DFT results

## TiRuSi (Pnma)
BEEF-vdW results
near-Fermi-level density of states (DOS, window half-width ≈ 0.4 eV): 0.625 states/eV per atom

## tetragonal Ni2KTe2 (I4/mmm)
vdW-DF3-opt1 results
average volume per atom: 23.1 Å³ per atom

## cubic Nb3Se (Pm-3n)
r2SCAN+rVV10 results
formation energy from the elements: -0.22 eV per atom

## Nb4W2Mo3 (P-3m1)
revTPSS results
near-Fermi-level density of states (DOS, window half-width ≈ 0.2 eV): 0.570 states/eV per atom

## hexagonal SnTi4SiC2 (P-6m2)
DFT-PBEsol results
theoretical band gap: 0.00 eV

## monoclinic CoNbHfSi2 (C2/m), +3% biaxial strain in the (010) plane, other dimensions held
DFT (r2SCAN) results
theoretical band gap: 0.00 eV

## trigonal ScGaN2 (P-3m1), on the lattice of GaAlN2
HSE06+BSE results
n(589 nm) with excitonic effects: 2.597

## hexagonal In2Pt3 (P6_3/mmc), -3% uniaxial strain along [1-100], other dimensions held
PET-OMat-S (machine-learned potential) results
ΔE vs. the undeformed cell: 14.19 meV atom⁻¹
uniaxial stress (tension positive): -8.230 GPa

## hexagonal Al3Pd2U (P6/mmm)
PBEsol+D3(BJ)-ATM results
remark: not the ground state
near-Fermi-level density of states (DOS, window half-width ≈ 0.2 eV): 1.368 states/eV per atom
spin polarization near the Fermi level: 69.38 %
Voigt–Reuss–Hill shear modulus: 78.16 GPa
E_Hill: 198.6 GPa
elastic constant C11: 231.3 GPa
elastic constant C12: 96.61 GPa

## monoclinic Al5Cu2Ag2Ni (Cm)
DFT (LDA) results
remark: doubtful: it includes the strain energy of another functional's geometry
formation energy from the elements: -0.25 eV per atom

## tetragonal FeScBa2O6 (P4/mmm), P4/mmm order with 67% unlike pairs
DFT (r2SCAN) results
total magnetic moment per atom: 0.34 Bohr magnetons per atom

## monoclinic C6H6N2OS2 (P2_1)
HSE06+D3(BJ) results
theoretical band gap: 2.68 eV

## rhombohedral AlCo2Fe2 (R-3m)
hybrid DFT (HSE06) results
total magnetic moment per atom: 1.77 Bohr magnetons per atom

## orthorhombic HgZnCdMgS4 (Pmm2)
DFT (r2SCAN) results
remark: without LO-TO splitting
highest phonon wavenumber at q = 0 (without LO–TO splitting): 371 cm^-1

## Er2SbSe (R-3m)
PET-OMat-S (machine-learned potential) results
minimum optical phonon frequency ω_min at the Γ point (imaginary modes negative): 85.38 cm^-1

## rhombohedral Ga6InAs6Sb (R3m), at 6 GPa
DFT (r2SCAN) results
a: 3.994 Å
unit-cell edge length c: 68.75 Å
ρ_calc: 5.793 g/cc
average distance from each atom to its closest neighbor: 2.416 Å
min. As–1NN distance: 2.385 Å
d_max from As to its first coordination shell: 2.571 Å

## monoclinic Hg2Cd2MgTe5 (C2/m)
OFR2 results
remark: doubtful: it includes the strain energy of another functional's geometry
formation energy from the elements: -0.32 eV per atom

## tetragonal VZrSb (I4/mmm)
DFT (r2SCAN) results
theoretical band gap: 0.00 eV

## monoclinic NbBiSr2O6 (C2/m)
OFR2 results
formation energy from the elements: -2.57 eV per atom

## orthorhombic Sr2ZnPBi (Cmc2_1), at 8 GPa
HSE12 results
theoretical smallest valence-to-conduction band gap at the same k-point: 0.534 eV

## hexagonal Pt6HfGe6 (P6/mmm)
DFT-PBEsol results
near-Fermi-level density of states (DOS, window half-width ≈ 0.4 eV): 0.573 states/eV per atom

## orthorhombic Co3SrB (Imma)
DFT (r2SCAN) results
longitudinal wave speed c_L in a polycrystal: 4.637 km s⁻¹
v_t (polycrystal): 2.168 km s⁻¹
θ_D from the mean sound velocity: 295.0 K

## orthorhombic SnBr2 (tin(II) bromide) (Pnma), -3% uniaxial strain along [001]
rSCAN results
average electron effective mass: 0.54 m_0

## hexagonal SbCl5 (antimony pentachloride) (P6_3/mmc), at 1.5 GPa
PET-OMAD-S+D3(BJ) (machine-learned potential) results
average volume per atom: 26.5 Å³ per atom
observed: SbCl5 (P63/mmc) at ambient pressure: volume 32.43 Å³/atom (diffraction)